{"formula": "GdScO3", "sg": "Pmm2", "xc": "MS2", "magnetic moment [μB per atom]": 1.40}
{"formula": "W2Mo2S7Se", "sg": "Pm", "case": "-3% uniaxial strain along [010]", "xc": "PBE+D3(BJ)", "atomic volume [Å³/atom]": 17.3}
{"formula": "SnGe4Si", "sg": "Imm2", "case": "ε_biax = -1% in the (001) plane", "xc": "DFT (PBE)", "computed energy gap [eV]": 0.00}
{"formula": "SnReS2Se2", "sg": "P3m1", "case": "-1% uniaxial strain along [11-20]", "xc": "PBE+D3(BJ)", "computed energy gap [eV]": 0.00}
{"formula": "Na3AsSe3", "sg": "P213", "case": "-1.2% biaxial strain in the (001) plane", "xc": "DFT-LDA", "remark": "doubtful: the k-points may have missed a band edge, or a crossing of bands", "computed direct gap E_g,dir [eV]": 1.967}
{"formula": "B1 HfC", "xc": "SCAN", "computed energy gap [eV]": 0.00}
{"formula": "RbLaSn2S6", "sg": "P4/mmm", "xc": "DFT (PBE)", "computed energy gap [eV]": 0.00}
{"formula": "GeWO5", "sg": "Amm2", "xc": "PET-OMat-S (machine-learned potential)", "incompressibility [GPa]": 166}
{"formula": "ordered Hf0.25Ti0.75N", "sg": "C2/m", "xc": "DFT (r2SCAN)", "atomic volume [Å³/atom]": 10.1}
{"formula": "cubic LaAlO3", "sg": "Pm-3m", "case": "uniaxial [111] strain of -4.5%", "xc": "TPSS", "atomic volume [Å³/atom]": 10.6, "experiment": "unstrained LaAlO3 (Pm-3m): volume = 11.11 Å³/atom (diffraction)"}
{"formula": "Fe5CdO8", "sg": "F-43m", "xc": "DFT (PBE)", "computed energy gap [eV]": 0.00}
{"formula": "YScGaN3", "sg": "Imm2", "xc": "PET-OMAD-S (machine-learned potential)", "atomic volume [Å³/atom]": 11.7}
{"formula": "ordered GaP0.75Sb0.25", "sg": "Amm2", "case": "uniaxial [100] strain of +0.5%", "xc": "GFN1-xTB (tight binding)", "atomic volume [Å³/atom]": 24.0}
{"formula": "In2AlN3", "sg": "P3m1", "case": "(10-10) plane strained biaxially by +2%, remaining dimensions unchanged", "xc": "WC", "remark": "doubtful: the gap is so narrow that the bands may be crossed or inverted", "computed energy gap [eV]": 0.13}
{"formula": "ordered Sn0.875Si0.125", "sg": "P3m1", "case": "(0001) plane strained biaxially by +1.5%, remaining dimensions unchanged", "xc": "SCAN", "computed energy gap [eV]": 0.00}
{"formula": "Hf2ZrTaSi4", "sg": "Pmm2", "xc": "DFT (r2SCAN)", "ΔH_f [eV/atom]": -0.42}